Calculated properties

With r2SCAN meta-GGA, we obtain for interstitial He in BaTa3W3N9 (P31m) an interstitial helium binding energy of -0.11 eV, an effective volume of one added helium atom of 0.9 Å³ and a net spin moment change of the simulation cell after inserting one helium atom of -0.04 μB. With r2SCAN+rVV10, we obtain for Ba2La3As3S2 (I4/mmm, no. 139) a crystal density of 5.32 g/cm³, an E_compound − E_competing phases of 30 meV/atom and a cohesive energy of 5.30 eV atom⁻¹. Calculations on Ti4V4Re2O25 (P-1, no. 2) with r2SCAN+rVV10 yield a magnetization M of 0.0 μB/atom. As measured, Ba3PbO (Pm-3m) has a volume of 32.54 Å³/atom (diffraction). Calculations on inverse perovskite Ba3PbO (Pm-3m) with r2SCAN+rVV10 yield a V/N of 32 Å³ per atom. With r2SCAN+D4, we obtain for UVO3(AsO4)(SeO4) (P-1) a crystal density of 4.26 g/cm³ and an E_compound − E_competing phases of 71 meV/atom. With r2SCAN meta-GGA, we obtain for Sc4As3Se (P-3m1, no. 164) a V/N of 21 Å³ per atom. With r2SCAN meta-GGA, we obtain for a Ni3Ga3Al(110) slab (Ia-3d, no. 230) a r2SCAN-calculated energy of nondissociative adsorption of H2 of -0.19 eV. Calculations on Ca7Ag16CdTe16 (P2/m, no. 10) with HSEsol yield a theoretical band gap E_g of 1.0 eV. Calculations on Ir5Si3 (P63/mmc, no. 194) with r2SCAN meta-GGA yield a crystal density of 15.23 g/cm³, an E_compound − E_competing phases of 92 meV/atom, a cohesive energy of 6.75 eV atom⁻¹ and a density of states at the Fermi level of 0.42 per eV per atom. With r2SCAN+rVV10, we obtain for LiSiSe2 (P2/c) a crystal density of 3.64 g/cm³, an E_compound − E_competing phases of 13 meV/atom and a cohesive energy of 3.80 eV atom⁻¹. With learned potential, on a structure that it relaxed and DFT didn't, we obtain for a ZrVGe(001) slab (I4/mmm, no. 139) an E_ads of CO (MLIP energy and geometry, no DFT relaxation) of -1.27 eV. Calculations on CsNbOF4 (C2, no. 5) with rev-vdW-DF2 yield a V/N of 18 Å³ per atom. With r2SCAN meta-GGA, we obtain for a BaPtSi3(101) slab (I4mm, no. 107) a surface energy per unit area of 0.9 J/m2. Calculations on WNi3P12 (R-3, no. 148) with r2SCAN meta-GGA yield a theoretical band gap E_g of 0.0 eV. Calculations on the (001) surface of Sc2Hf8Sn2N9 (P4/mmm) with RPBE yield a RPBE ΔE_ads(*O) of -1.42 eV. Calculations on Mg2IrSi (P63/mmc, no. 194) with r2SCAN meta-GGA yield a bulk elastic modulus of 117 GPa. Calculations on ScGa3O6 (R3, no. 146) with PBE0 (remark: without LO-TO splitting) yield a top zone-centre optical mode of 692 cm⁻¹. When Bi4Si3O12 (I-43d) is measured, the density is 6.6 g/cm³ (eulytite, 298 K). Calculations on Bi4Si3O12 (I-43d, no. 220) with r2SCAN meta-GGA yield a crystal density of 6.74 g/cm³, an E_compound − E_competing phases of -24 meV/atom and a cohesive energy of 5.19 eV atom⁻¹. Calculations on Ta8Au3C4 (P-3m1, no. 164) with r2SCAN meta-GGA yield a bulk elastic modulus of 235 GPa. Calculations on a Mg3ZnSe4(110) slab (I-42m, no. 121) with r2SCAN+rVV10 yield a surface energy per unit area of 0.6 J/m2. Calculations on W2Co3Si (P63/mmc) with r2SCAN meta-GGA yield a V/N of 12 Å³ per atom. Calculations on MgCr2O4 (Fd-3m, no. 227) with r2SCAN+U yield a G of 77 GPa and an elastic modulus of 202 GPa. With r2SCAN meta-GGA, we obtain for Ba2Y2O5 (Pbam, no. 55) a theoretical band gap E_g of 3.3 eV. With r2SCAN meta-GGA, we obtain for Hf2NiPt5 (Amm2, no. 38) a crystal density of 18.56 g/cm³, an E_compound − E_competing phases of 29 meV/atom, a cohesive energy of 6.76 eV atom⁻¹ and a density of states at the Fermi level of 0.17 per eV per atom. With HSE06 hybrid DFT, we obtain for Na13Nb4O17 (P-1, no. 2) a theoretical band gap E_g of 3.0 eV. With r2SCAN meta-GGA, we obtain for the (310) surface of Ti5N4 (I4/m) an electron work function of 3.0 eV. With HSE06 hybrid DFT, we obtain for ZnGaPS (Pmn21) a theoretical band gap E_g of 2.7 eV. With the study of adsorption in HSE06 (starting from r2SCAN's structures), we obtain for a chalcopyrite CuFeS2(100) slab (slab: large) an energy of adsorption of CO from the Heyd–Scuseria–Ernzerhof (HSE06) functional of -0.47 eV. Calculations on Mg3TaPt12 (P4/mmm, no. 123) with r2SCAN meta-GGA yield a V/N of 15 Å³ per atom. With r2SCAN meta-GGA, we obtain for a Zr2Se3S3(001) slab (P21/m, no. 11) a surface energy per unit area of 0.0 J/m2. Calculations on HfZr4N6 (C2/m) with r2SCAN meta-GGA yield an E_f of -1.9 eV atom⁻¹. Calculations on Zr26N27 (Fm-3m, no. 225) with r2SCAN meta-GGA yield a V/N of 12 Å³ per atom.